DFT results

With GGA-PBE, we obtain for NbSnS4 (space group P2/m) (remark: doubtful: it includes the strain energy of another functional's geometry) a ΔHf of -0.6 eV atom⁻¹.
With PET-OMat-S (machine-learned potential), we obtain for RhPt (space group R-3m) a ΔHf of 0.0 eV atom⁻¹.
With MACE-MPA-0 (machine-learned potential), we obtain for CoNi4Al2Si3 (space group Amm2) a ΔHf of -0.5 eV atom⁻¹.
Calculations on ZnAlGaSe4 (space group I-4) with GGA-PBE yield a ΔHf of -0.7 eV atom⁻¹.
With GGA-PBE, we obtain for In3AlGa2N6 (space group P31m) (remark: doubtful: it includes the strain energy of another functional's geometry) a ΔHf of -0.2 eV atom⁻¹.
With r²SCAN, we obtain for HfTiSi4 (space group Amm2) a ΔHf of -0.6 eV atom⁻¹.
Calculations on Co3NiSiGe (space group Pm) with MACE-MPA-0 (machine-learned potential) yield a ΔHf of -0.3 eV atom⁻¹.
Calculations on CsYHgS3 (space group Cmcm) with GGA-PBEsol yield a ΔHf of -1.3 eV atom⁻¹.
Calculations on antifluorite Mg2Sn (space group Fm-3m) with SevenNet-0 (machine-learned potential) yield a ΔHf of -0.2 eV atom⁻¹. In the lab, it shows a formation enthalpy of -18.3 kcal/mol (298 K).
Calculations on a two-dimensional structure of rhombohedral MoS2 (1 layer) with LDA (remark: doubtful: it includes the strain energy of another functional's geometry) yield a ΔHf of -1.0 eV atom⁻¹.
With LDA, we obtain for a sheet of ScNbS2Se2 (space group C2/m) (1 layer) (remark: doubtful: it includes the strain energy of another functional's geometry) a ΔHf of -1.2 eV atom⁻¹.
Calculations on TiSiN2O (space group P2_1) with r²SCAN yield a ΔHf of -1.9 eV atom⁻¹.
Calculations on Ga3Al2InSb6 (space group Cm) with r²SCAN yield a ΔHf of 0.1 eV atom⁻¹.
With TPSS, we obtain for Zr4TiCN4 (space group Immm) (remark: doubtful: it includes the strain energy of another functional's geometry) a ΔHf of -1.7 eV atom⁻¹.
With SCAN, we obtain for Al8C3Si3 (space group Cm) (remark: doubtful: it includes the strain energy of another functional's geometry) a ΔHf of 0.1 eV atom⁻¹.
With revTPSS, we obtain for Sc2Ti2O7 (space group C2/m) (remark: doubtful: it includes the strain energy of another functional's geometry) a ΔHf of -3.3 eV atom⁻¹.
Calculations on PtNiGeSi (space group P21/m) with GGA-PBE yield a ΔHf of -0.5 eV atom⁻¹.
With PBE+D3(BJ), we obtain for a two-dimensional structure of TaSe2 (space group P6_3/mmc) (1 layer) a ΔHf of -0.7 eV atom⁻¹.
Calculations on Ge3C (space group P3m1) with PET-OMat-S (machine-learned potential) yield a ΔHf of 0.6 eV atom⁻¹.
With optB88-vdW, we obtain for TiTaC2 (space group P4/mmm) (remark: doubtful: it includes the strain energy of another functional's geometry) a ΔHf of -1.0 eV atom⁻¹.
Calculations on TaNb2V3N6 (space group P31m) with vdW-DF-cx (remark: doubtful: it includes the strain energy of another functional's geometry) yield a ΔHf of -1.0 eV atom⁻¹.
Calculations on V2CrFe (space group P4/mmm) with GGA-PBE (remark: doubtful: it includes the strain energy of another functional's geometry) yield a ΔHf of -0.2 eV atom⁻¹.
Calculations on InAlSb2 (space group I-42d) with r²SCAN (remark: doubtful: it includes the strain energy of another functional's geometry) yield a ΔHf of -0.3 eV atom⁻¹.
With GGA-PBEsol, we obtain for InGa5Al2P6Sb2 (space group Fmm2) a ΔHf of -0.3 eV atom⁻¹.
With GGA-PBEsol, we obtain for Pt2GeSi (space group P2_1) a ΔHf of -0.5 eV atom⁻¹.
With LDA, we obtain for GeSb2Se2Te2 (space group R3m) a ΔHf of -0.2 eV atom⁻¹.
Calculations on TiInO3 (space group R3c) with SevenNet-0 (machine-learned potential) yield a ΔHf of -2.2 eV atom⁻¹.
Calculations on LaScNb2O8 (space group I-4) with GGA-PBE (remark: doubtful: it includes the strain energy of another functional's geometry) yield a ΔHf of -3.1 eV atom⁻¹.
With GGA-PBE, we obtain for In2TeS (space group Pmn2_1) (remark: doubtful: it includes the strain energy of another functional's geometry) a ΔHf of -0.4 eV atom⁻¹.
With GGA-PBEsol, we obtain for Au2O3 (space group Fdd2) (remark: doubtful) a ΔHf of 0.0 eV atom⁻¹. In experiments on it, the formation enthalpy is -0.027 eV per atom (by differential scanning calorimetry).
Calculations on Cd4TeSe2S (space group P-42m) with r²SCAN yield a ΔHf of -0.7 eV atom⁻¹.
With PET-OMAD-S+D3(BJ) (machine-learned potential), we obtain for W5S6Se4 (space group Cm) a ΔHf of -0.8 eV atom⁻¹.